First-principles data

At the SCAN level, LuY [R3̄m] (remark: doubtful: it includes the strain energy of another functional's geometry) shows a formation energy from the elements of 0.07 eV per atom.
Experimentally, Ba4Bi2O (I4/mmm) has a = 5.266 Å (single crystal, 298 K, single-crystal X-ray diffraction). According to GGA-PBEsol, anti-K2NiF4-type Ba₄Bi₂O has a density of 6.361 g/cc, an average nearest-neighbor distance ⟨dNN⟩ of 3.029 Å, an a of 5.290 Å, a c lattice constant of 18.34 Å and an average Bi-site bond length (9 nearest neighbors) of 3.703 Å.
According to r²SCAN, B2 MgSc has an average DOS within approximately ±0.2 eV of the Fermi level of 1.065 states/eV per atom and an avg. Fermi velocity vF of 3.623 10⁵ m/s.
At the DFT-LDA level, Mo₃ReS₈ [Imm2] (+1% (001) biaxial strain) shows a calculated band gap of 0.00 eV.
At the GGA-PBE level, Cu₂FeH₆ [Fm3̄m] shows a net magnetization of 0.15 Bohr magnetons per atom.
At the PBE+D3(BJ) level, ScTaSe2Te2 [P3m1] (-1% uniaxial strain along [11-20]) shows a ΔE vs. the undeformed cell of 0.727 meV per atom and a uniaxial stress (tension positive) of -0.803 GPa.
At the GGA-PBEsol level, Rb₁₂IClBr₁₀ [C2/m] shows a calculated minimum direct energy gap of 3.775 eV.
According to PET-OMat-S (machine-learned potential), Cd₄Zn₂S₃Se₃ [P3m1] (remark: without LO-TO splitting) has a highest phonon wavenumber at q = 0 (without LO–TO splitting) of 299 cm-1.
At the PET-OMat-S (machine-learned potential) level, CuCl2 [P4/mmm] (remark: doubtful: it includes the strain energy of another functional's geometry) shows an energy per atom referenced to the R3̄m structure of 117.5 meV per atom.
At the r²SCAN level, HfZrO4 [Pc] (remark: doubtful: it includes the strain energy of another functional's geometry) shows a formation energy from the elements of -3.84 eV per atom.
According to GGA-PBEsol, Be₃Mn [Pm3̄m] has a volume per atom of 8.4 Å³ per atom.
When MnB2 (P6/mmm) is measured, the density is 5.3 g/cm³ (hexagonal, 298 K) and a = 3.006, c = 3.037 Å (powder X-ray diffraction). According to GGA-PBEsol, MnB₂ [P6/mmm] (remark: not the ground state) has a density of 5.776 g/cc, an average nearest-neighbor distance ⟨dNN⟩ of 1.890 Å, an a of 2.972 Å, a c lattice constant of 2.877 Å and an average Mn-site bond length (12 nearest neighbors) of 2.239 Å.
According to GGA-PBEsol, SrSiSb [R3] has an average DOS within approximately ±0.4 eV of the Fermi level of 0.442 states/eV per atom.
Experiment gives BaZrO3 (Pm-3m) a volume of 14.73 Å³/atom (diffraction). At the optB88-vdW level, cubic BaZrO₃ [Pm3̄m] shows a volume per atom of 15.2 Å³ per atom.
According to MACE-MPA-0 (machine-learned potential), Rb2LaLuS4 [C2/m] has a GH of 23.84 GPa, an isotropic Young's modulus in the Voigt–Reuss–Hill (VRH) scheme of 59.24 GPa, a Voigt-Reuss-Hill Poisson ratio ν_VRH of 0.243, a longitudinal wave speed cL in a polycrystal of 3.983 km s⁻¹, a polycrystalline transverse sound velocity of 2.322 km s⁻¹ and a θD^el of 250.2 K.
According to Stillinger-Weber (force field), Cd₇S₅Se₂ [R3m] has a minimum optical phonon frequency ω_min at the Γ point (imaginary modes negative) of 35.68 cm-1.
At the DFT-LDA level, Sc₂O₂Se [I4/mmm] (remark: without LO-TO splitting) shows a highest phonon wavenumber at q = 0 (without LO–TO splitting) of 627 cm-1.
At the WC level, a two-dimensional structure of BiSb₅Se₉ (in-plane uniaxial ε = +0.8%, ⊥ shortest lattice translation) shows an electron effective mass m* of 0.11 m0.
At the GGA-PBEsol level, Ga₃As₂N [Cc] (in the unit cell of Ga₃P₂N) shows an average nearest-neighbor distance ⟨dNN⟩ of 2.078 Å and an average As-site bond length (4 nearest neighbors) of 2.373 Å.
According to optB86b-vdW, L11 CuNi [R3̄m] has an average DOS within approximately ±0.2 eV of the Fermi level of 0.839 states/eV per atom and an avg. Fermi velocity vF of 3.531 10⁵ m/s.
According to MACE-MPA-0 (machine-learned potential), WC-type NbN [P-6m2] (+1% uniaxial strain along [0001]) has a minimum optical phonon frequency ω_min at the Γ point (imaginary modes negative) of 515.8 cm-1.
At the GGA-PBEsol level, Mn₄GaAlB₄ [Cmmm] ((010) plane strained biaxially by +2%, remaining dimensions unchanged) shows a net magnetization of 0.17 Bohr magnetons per atom.
According to GGA-PBEsol, BaHg [Pm-3m] (on the lattice of SrHg) (remark: without LO-TO splitting) has a highest phonon wavenumber at q = 0 (without LO–TO splitting) of 96 cm-1.
According to PET-OMat-S (machine-learned potential), ordered BeSe₀.₇₅S₀.₂₅ [P4̄3m] (-3% (111) biaxial strain) has a volume per atom of 15.8 Å³ per atom.